{"formula": "AlB5P6", "sg": "Cm", "case": "-0.8% uniaxial strain along [100]", "xc": "DFT (PBE)", "lattice parameter a [Å]": 5.731, "unit cell dimension b [Å]": 10.04, "unit-cell parameter c [Å]": 5.765, "ρ [g/cm^3]": 2.831, "mean nearest-neighbour distance [Å]": 1.997, "shortest center-to-vertex distance in the P coordination polyhedron [Å]": 1.948}
{"formula": "K5NaSe3", "sg": "P-62m", "xc": "DFT (PBE)", "lattice parameter a [Å]": 9.012, "unit-cell parameter c [Å]": 4.822, "ρ [g/cm^3]": 2.229, "mean nearest-neighbour distance [Å]": 3.101}
{"formula": "Mg4H7F", "sg": "Amm2, No. 38", "case": "-0.5% axial strain in the [010] direction", "xc": "DFT (PBEsol)", "lattice parameter a [Å]": 6.035, "unit cell dimension b [Å]": 6.299, "unit-cell parameter c [Å]": 6.394, "ρ [g/cm^3]": 1.684, "mean nearest-neighbour distance [Å]": 1.927, "shortest center-to-vertex distance in the H coordination polyhedron [Å]": 1.908}
{"formula": "titanium tantalum oxide TiTaO4", "sg": "P-421m, No. 113", "case": "(001) plane strained biaxially by -2.25%", "xc": "r2SCAN meta-GGA", "lattice parameter a [Å]": 4.605, "unit-cell parameter c [Å]": 6.278, "ρ [g/cm^3]": 7.306, "mean nearest-neighbour distance [Å]": 1.953, "shortest center-to-vertex distance in the Ti coordination polyhedron [Å]": 1.944, "distance from Ti to its farthest first-shell neighbor [Å]": 2.109}
{"formula": "epsilon-iron monosilicide", "sg": "P213, No. 198", "case": "-4.5% axial strain in the [111] direction", "xc": "DFT (PBEsol)", "lattice parameter a [Å]": 4.374, "ρ [g/cm^3]": 6.676, "mean nearest-neighbour distance [Å]": 2.239, "shortest center-to-vertex distance in the Fe coordination polyhedron [Å]": 2.190, "distance from Fe to its farthest first-shell neighbor [Å]": 2.742, "strain averaged over the two transverse directions [%]": 1.107, "experiment": "unstrained FeSi (P213): density = 6.17 g/cm³; unstrained FeSi (cubic B20, P213): a = 4.484 Å (300 K, powder x-ray diffraction)"}
{"formula": "Pt5PdGe2Si", "sg": "Amm2, No. 38", "xc": "DFT (PBEsol)", "lattice parameter a [Å]": 3.561, "unit cell dimension b [Å]": 11.41, "unit-cell parameter c [Å]": 6.582, "ρ [g/cm^3]": 15.59, "mean nearest-neighbour distance [Å]": 2.489}
{"formula": "zirconium thallium carbide", "sg": "P63/mmc, No. 194", "case": "(11-20) plane strained biaxially by -1.5%", "xc": "DFT (PBEsol)", "lattice parameter a [Å]": 3.310, "unit-cell parameter c [Å]": 14.64, "ρ [g/cm^3]": 9.427, "mean nearest-neighbour distance [Å]": 2.471, "shortest center-to-vertex distance in the C coordination polyhedron [Å]": 2.258, "distance from C to its farthest first-shell neighbor [Å]": 2.282, "experiment": "unstrained Zr2TlC (Cr2AlC type (H-phase), P63/mmc): a = 3.36, c = 14.79 Å; unstrained Zr2TlC (M2AX (211 MAX phase), P63/mmc): density = 9.17 g/cm³ (theoretical density from lattice parameters)"}
{"formula": "potassium lead chloride", "sg": "I4/mcm, No. 140", "case": "3 GPa", "xc": "DFT (PBEsol)", "lattice parameter a [Å]": 7.779, "unit-cell parameter c [Å]": 12.65, "ρ [g/cm^3]": 5.472, "mean nearest-neighbour distance [Å]": 2.832, "average distance from the K site to its 10 nearest neighbors [Å]": 3.217, "experiment": "KPb2Cl5 (monoclinic, P21/c) at ambient pressure: density = 4.629 g/cm³"}